First-principles data

Task: estimate the DFT-PBEsol result for GaAl6P7 [Cm].
Answer: hole conductivity effective mass (directional harmonic mean) 0.324 m0

Experiment gives ZnSe (P63mc) a volume of 22.39 Å³/atom (diffraction).
Task: estimate the MACE-MPA-0 (machine-learned potential) result for hexagonal ZnSe.
Answer: V/N 23.8 Å^3/atom

In the lab, AlP (F-43m) shows a smallest direct gap of 3.62 eV.
Q: What does PBE0 give for zinc-blende AlP [F-43m]?
A: The calculated smallest valence-to-conduction band gap at the same k-point is 5.144 eV.

Task: estimate the DFT-PBE result for Co6ZrHfB [P4mm].
Answer: magnetic moment 0.30 Bohr magnetons per atom

Q: What does DFT (r2SCAN) give for SnSi3Ge4 [I-42m] (remark: without LO-TO splitting)?
A: The top zone-centre optical mode is 406 1/cm.

Task: estimate the HSE06@PBE result for α-BiF3.
Answer: calculated band gap 6.09 eV

Task: estimate the LAK result for Al2MgO4 [R3m] (biaxial ε∥ = -0.5%, (0001) plane).
Answer: hole conductivity effective mass (directional harmonic mean) 1.864 m0, E_strained − E_unstrained 0.822 meV/atom and average in-plane stress (tensile positive) -2.396 GPa

Task: estimate the rVV10 result for Ge2SbInTe5 [P3m1].
Answer: V/N 31.0 Å^3/atom

Task: estimate the DFT-PBEsol result for WKCsF6 [I-4m2].
Answer: calculated band gap 0.00 eV

Q: What does optB88-vdW give for Sr2HfZrO6 [Pmm2] (at 12 GPa) (remark: doubtful)?
A: The calculated band gap is 3.53 eV.

Task: estimate the DFT-PBEsol result for a two-dimensional crystal of Zr2Se3S.
Answer: hole conductivity effective mass (directional harmonic mean) 0.173 m0

Task: estimate the DFT-PBE result for L12 In3Sc (in the unit cell of YIn3) (remark: doubtful).
Answer: Fermi velocity averaged over the Fermi surface 5.923 10⁵ m/s

Q: What does DFT-PBEsol give for Mo2Nb2S3Se5 [P3m1] (remark: doubtful: it includes the strain energy of another functional's geometry)?
A: The enthalpy of formation is -0.85 eV atom⁻¹.

Task: estimate the PBE+D3(BJ) result for Pd3P2S8 [P-3m1] (under uniaxial strain of +1.5% in the [1-100] direction).
Answer: electron effective mass m* 1.10 m0

Measurements on GaAlO3 (alloy, R-3c) find a band gap of 6.45 eV (film, XPS energy-loss onset).
Task: estimate the LAK result for monoclinic GaAlO3 [C2/m].
Answer: calculated smallest valence-to-conduction band gap at the same k-point 4.665 eV

Q: What does PET-OMAD-S (machine-learned potential) give for RhLaGe3 [I4mm] (biaxial ε∥ = -1%, (001) plane)?
A: The V/N is 19.1 Å^3/atom.

Task: estimate the DFT (r2SCAN) result for SnGe3S4 [C2/m].
Answer: mean S-site bond distance (CN = 6) 2.768 angstrom

Q: What does hybrid DFT (HSE06) give for LuCaBaAsO6 [P4/nmm] (remark: doubtful: it includes the strain energy of another functional's geometry)?
A: The E − E(F-43m ordering) is -15.58 meV/atom.

Q: What does DFT-PBE give for Ga7PAs6 [R3m]?
A: The cell length a is 4.040 angstrom, the unit-cell parameter c is 69.26 angstrom, the ρ is 4.928 g cm⁻³, the ⟨dNN⟩ is 2.464 angstrom, the shortest Ga–neighbor distance in the first coordination shell is 2.390 angstrom and the maximum distance from Ga to its first-shell neighbors is 2.490 angstrom.

Q: What does hybrid DFT (HSE06) give for ellisite (Tl3AsS3) [R3m]?
A: The calculated band gap is 1.68 eV.

Task: estimate the DFT-PBE result for AlCuNi [I-4m2].
Answer: cell length a 3.980 angstrom, unit-cell parameter c 5.460 angstrom, ρ 5.731 g cm⁻³ and ⟨dNN⟩ 2.413 angstrom

As measured, unstrained NiSi2 (Fm-3m) has a volume of 13.17 Å³/atom (diffraction).
Q: What does GFN1-xTB (tight binding) give for CaF2-type NiSi2 (under uniaxial strain of -2% in the [110] direction)?
A: The V/N is 15.2 Å^3/atom.

Q: What does PET-OMAD-S+D3(BJ) (machine-learned potential) give for GaInSSe [P-6m2] (biaxial ε∥ = -1.5%, (0001) plane)?
A: The V/N is 23.1 Å^3/atom.

Q: What does DFT (LDA) give for Al3Ir [R-3m] (under uniaxial strain of -0.8% in the [1-100] direction)?
A: The density of states within about 0.2 eV of the Fermi energy is 0.392 states/eV per atom.

Q: What does DFT-PBEsol give for HgCdTe2 [P3m1] (under 4 GPa pressure)?
A: The cell length a is 4.472 angstrom, the unit-cell parameter c is 7.347 angstrom, the ρ is 7.415 g cm⁻³, the ⟨dNN⟩ is 2.742 angstrom, the shortest Hg–neighbor distance in the first coordination shell is 2.748 angstrom and the maximum distance from Hg to its first-shell neighbors is 2.751 angstrom.

Task: estimate the r²SCAN+D3(BJ) result for W2SSe3 [P21/m].
Answer: enthalpy of formation -0.70 eV atom⁻¹

Task: estimate the RPBE result for LaSc3O6 [R3].
Answer: lowest zone-center optical phonon frequency (negative if imaginary) 109.8 1/cm

Q: What does r²SCAN+D3(BJ) give for CuSe2 [Pnnm]?
A: The density of states within about 0.2 eV of the Fermi energy is 0.470 states/eV per atom.

Q: What does DFT-PBEsol give for Ga4NPSb2 [R3m] (under 1 GPa pressure)?
A: The density of states within about 0.2 eV of the Fermi energy is 0.154 states/eV per atom.

Q: What does rev-vdW-DF2 give for Re2Se4Cl5 [P1]?
A: The largest local spin magnetic moment μ_spin is 0.780 Bohr magnetons.

Q: What does PW91 give for AgNaCl2 [P3m1] (remark: doubtful: it includes the strain energy of another functional's geometry)?
A: The enthalpy of formation is -1.16 eV atom⁻¹.

Experimentally, Si (P63/mmc) has a = 3.84, c = 12.59 Å (4H, single crystal, X-ray diffraction). Experimentally, Si (diamond, Fd-3m) has a density of 2328 kg/m³ (298 K).
Q: What does DFT-PBEsol give for 4H-Si [P63/mmc]?
A: The ρ is 2.320 g cm⁻³, the ⟨dNN⟩ is 2.352 angstrom, the cell length a is 3.839 angstrom, the unit-cell parameter c is 12.60 angstrom and the mean Si-site bond distance (CN = 4) is 2.355 angstrom.